Within revPBE, SiGe3 (space group P-4m2, tetragonal) (-1% isotropic strain within the (001) plane) (remark: doubtful: it includes the strain energy of another functional's geometry) is found to have an energy relative to the unstrained structure of 9.009 meV/atom.
AlGa2InO6 (space group R3, rhombohedral) was studied in PW91, where its computed E_g^dir equals 2.920 eV.
Within PBE, double perovskite barium iron molybdate (space group Fm-3m, cubic) (at 6 gigapascals) is found to have an average volume per atom of 12.9 Å^3/atom. When Ba2FeMoO6 (Fm-3m) at ambient pressure is measured, the volume is 13.13 Å³/atom (diffraction).
W2InCuO8 (space group C2/c, monoclinic) (+1.2% isotropic strain within the (100) plane) was studied in PET-OMAD-S (machine-learned potential), where its average volume per atom equals 11.7 Å^3/atom. Measurements on unstrained W2InCuO8 (C2/c) find a volume of 11.68 Å³/atom (diffraction).
Al2PAs (space group R3m, rhombohedral) (-2.4% isotropic strain within the (11-20) plane) was studied in PBE+D4, where its average volume per atom equals 20.9 Å^3/atom.
Within PBE, LiHTe (space group Pmc21) is found to have a mass per unit volume of 3.164 g cm⁻³, a mean distance to the closest neighbouring atom of 2.069 angstrom, a cell length a of 6.868 angstrom, a cell length b of 4.551 angstrom, a c of 9.102 angstrom and a mean first-shell distance ⟨R⟩ for the Te site of 1.680 angstrom.
YInGa4N6 (space group Cm) was studied in PBE, where its average volume per atom equals 13.3 Å^3/atom.
Mo3WS8 (space group Cm, monoclinic) (+1% axial strain in the [001] direction) was studied in HSE03, where its computed band gap equals 1.15 eV.
LaB3O6 (space group C2) was studied in PBEsol, where its average volume per atom equals 10.9 Å^3/atom. When LaB3O6 (C2/c) is measured, the volume is 10.53 Å³/atom (diffraction).
VZrHf2Se8 (space group P-3m1, trigonal) (+2% isotropic strain within the (0001) plane) was studied in PBE+D3(BJ), where its cell length a equals 3.722 angstrom, its c equals 23.58 angstrom, its mass per unit volume equals 6.636 g cm⁻³, its mean distance to the closest neighbouring atom equals 2.645 angstrom, its shortest Se–neighbor distance in the first coordination shell equals 2.558 angstrom and its maximum first-shell Se–neighbour separation r_max equals 2.682 angstrom.
BaSrTi2O6 (BST50) (space group P4/mmm, tetragonal) was studied in r2SCAN+D3(BJ), where its average volume per atom equals 12.2 Å^3/atom.
rocksalt lanthanum nitride was studied in LDA, where its bulk modulus B equals 137 GPa. Experimentally, it has a bulk modulus of 135.5 GPa (powder, high-pressure XRD).
InGa2N3 (space group P3m1) (+3% biaxial strain in the (0001) plane, other dimensions held) was studied in PBEsol, where its energy relative to the unstrained structure equals 25.25 meV/atom and its mean in-plane stress (negative in compression) equals 10.05 GPa.
CaCrO2 (space group P4/mmm) was studied in PET-OMat-S (machine-learned potential), where its average volume per atom equals 13.0 Å^3/atom.
Within r2SCAN, L11 CuNi is found to have a ΔH_f of 0.04 eV per atom.
A 2D sheet of MoSeTe (under an in-plane biaxial strain of +1.2%) was studied in r2SCAN, where its mean distance to the closest neighbouring atom equals 2.604 angstrom, its thickness t measured between outermost atomic centres equals 3.594 angstrom, its shortest Se–neighbor distance in the first coordination shell equals 2.539 angstrom and its maximum first-shell Se–neighbour separation r_max equals 2.558 angstrom.
Zr3SnS8 (space group Imm2) was studied in PBE+D3(BJ), where its ΔH_f equals -1.17 eV per atom.
Within LDA, Mg3H4O5 (space group P-3m1, trigonal) is found to have an average volume per atom of 7.7 Å^3/atom.
PdCo4Fe5 (space group P4/m, tetragonal) (-2.4% axial strain in the [110] direction) was studied in EAM (force field), where its average volume per atom equals 11.6 Å^3/atom.
Within LDA, ZnPbS2 (space group R-3m, rhombohedral) is found to have a ΔH_f of -0.56 eV per atom.
Within PBEsol, Ni2In-type rubidium sulfide (space group P63/mmc, hexagonal) is found to have a structural energy difference relative to the Fm-3m form of 68.19 meV/atom.
Within LDA, PdSi (space group Fm-3m) is found to have a DOS within ~0.2 eV of E_F of 0.512 states/eV per atom, a ⟨v_F⟩ of 9.637 10⁵ m/s and a structural energy difference relative to the P213 form of 298.0 meV/atom.
Within PBEsol, NbKS3 (space group R3m, rhombohedral) (remark: without LO-TO splitting) is found to have a maximum zone-center phonon frequency (no LO-TO splitting) of 383 cm^-1.
In2CH2 (space group I-4m2, tetragonal) was studied in PBEsol, where its ΔH_f equals 0.71 eV per atom.
Within LDA, In4PAs2Sb (space group Pm, monoclinic) (+1.5% biaxial strain parallel to (001), zero out-of-plane strain) is found to have a computed band gap of 0.00 eV.
Fe5BSi2 (space group I4/mcm, tetragonal) was studied in PBE, where its ΔH_f equals -0.35 eV per atom.
Sc2BiLaO6 (space group P-3m1, trigonal) was studied in r2SCAN, where its ΔH_f equals -3.08 eV per atom.
IrSrBa2O6 (space group Fm-3m, cubic) (-3% axial strain in the [001] direction) was studied in PBEsol (remark: not the ground state), where its average volume per atom equals 15.2 Å^3/atom. In experiments on unstrained IrSrBa2O6 (R-3m), the volume is 15.63 Å³/atom (298 K, diffraction).
SnZnO2 (space group P4mm, tetragonal) was studied in PBE+D3(BJ) (remark: doubtful), where its c equals 4.441 angstrom.
VNbN2 (space group P-6, hexagonal) (+3% isotropic strain within the (0001) plane) was studied in r2SCAN, where its average volume per atom equals 10.2 Å^3/atom.
Al4Ni3Cu (space group P4/mmm, tetragonal) (at the lattice parameters of PtNi3Al4) was studied in PBEsol, where its DOS within ~0.2 eV of E_F equals 0.324 states/eV per atom.
B4Al4N5P3 (space group Pm, monoclinic) was studied in PET-OMat-S (machine-learned potential) (remark: without LO-TO splitting), where its maximum zone-center phonon frequency (no LO-TO splitting) equals 1012 cm^-1.